Simulation summary

formula & space group & system & experiment & theory & remark & highest optical phonon frequency at Γ [cm^-1] \\
\hline
zinc metatitanate & P1̄ & - & - & DFT (PBEsol) & without LO-TO splitting & 840 \\
SnSi2 & I41/amd & -1.5% biaxial strain in the (001) plane & - & r2SCAN meta-GGA & without LO-TO splitting & 453 \\
RhSi₂ & Fm3̄m & - & - & r2SCAN meta-GGA & without LO-TO splitting & 288 \\
Al₄Pt & R3̄m & lattice fixed to that of NiAl₄ & - & HISS & without LO-TO splitting & 435 \\
cadmium orthosilicate & I4/mmm & - & - & WC & without LO-TO splitting & 818 \\
SnCu₂Sb & R3m & - & - & DFT (PBEsol) & without LO-TO splitting & 176 \\
ZnLi₂GeSe₄ & I4̄2m & - & - & PET-OMat-S (machine-learned potential) & without LO-TO splitting & 351 \\
TaTi₃C & Pm3̄m & - & - & LDA+U & without LO-TO splitting & 640 \\
PdPt₅ & Cmmm & +4.5% [001]/[100] shear strain & - & EAM (force field) & without LO-TO splitting & 188 \\
Sc2InAlN4 & Pm & -2% uniaxial strain along [010] & - & r2SCAN meta-GGA & without LO-TO splitting & 684 \\
Mn₂CaNAs & Cmcm & - & - & DFT (PBEsol) & without LO-TO splitting & 805 \\
AlRu₂Si & Fm3̄m & uniaxially strained by -0.5% along [110] & - & DFT (PBEsol) & without LO-TO splitting & 360 \\
ZnHgMg₂Te₄ & Pmm2 & lattice fixed to that of Cd₂HgZnTe₄ & - & HSE06 hybrid DFT & without LO-TO splitting & 254 \\
In2GaAlO6 & P-6m2 & at 10 GPa & - & DFT (PBEsol) & without LO-TO splitting & 773 \\
GaSnSr₂Si & Pm & - & - & r2SCAN meta-GGA & without LO-TO splitting & 347 \\
Lu2Ru3Pt & R-3m & on the lattice of La2Ru3Pt & - & SevenNet-0 (machine-learned potential) & without LO-TO splitting & 220 \\
ditantalum nitride & P6₃/mmc & lattice fixed to that of Mo₂N & - & DFT (PBEsol) & without LO-TO splitting & 726 \\
Sb2SSeTe & P21/m & - & - & MACE-MPA-0+D3(BJ) (machine-learned potential) & without LO-TO splitting & 234 \\
SbNO & Cc & (001) plane strained biaxially by -0.5% & - & DFT (PBEsol) & without LO-TO splitting & 842 \\
calcium stannate & R3c & - & - & SevenNet-0+D3(BJ) (machine-learned potential) & without LO-TO splitting & 711 \\
Hg2STe & P3m1 & - & - & CHGNet 0.3.0 (machine-learned potential) & doubtful: it relaxed to a cell whose proportions differ from the given one's by over 8%; without LO-TO splitting & 225 \\
Cd₄YSr & I4̄m2 & - & - & SevenNet-0 (machine-learned potential) & without LO-TO splitting & 163 \\
Cu₂MoWTa₄ & Amm2 & - & - & DFT (PBEsol) & without LO-TO splitting & 229 \\
tin dioxide & Pbca & (001) plane strained biaxially by +1.5% & unstrained SnO2 (rutile, P42/mnm): highest zone-centre phonon 779.2 cm⁻¹ (powder, Raman) & r2SCAN meta-GGA & without LO-TO splitting & 712 \\
TaSrP₂O₈ & C2/m & (001) plane strained biaxially by -2% & - & DFT (PBEsol) & without LO-TO splitting & 1176 \\
PtMo₃Hf₂ & R3̄m & - & - & r2SCAN meta-GGA & without LO-TO splitting & 294 \\
CoZr₂ & I4/mmm & lattice fixed to that of Ti₂Co & - & HSE06 hybrid DFT & without LO-TO splitting & 303 \\
Lu3C2 & P-3m1 & - & - & r2SCAN meta-GGA & without LO-TO splitting & 560 \\
AlIn₃As₂Sb₂ & P3m1 & pressure: 6 GPa & - & MACE-MPA-0+D3(BJ) (machine-learned potential) & without LO-TO splitting & 362 \\
hafnium silicate & I4₁/amd & - & highest zone-centre phonon 1018 cm⁻¹ (Raman spectroscopy) & DFT (PBEsol) & without LO-TO splitting & 1017 \\
AlBa₃O₄F & I4/mcm & - & - & r2SCAN meta-GGA & without LO-TO splitting & 701 \\
SO3 & P21/c & +1% biaxial strain in the (010) plane & - & HSE06+D3(BJ) & without LO-TO splitting & 1562 \\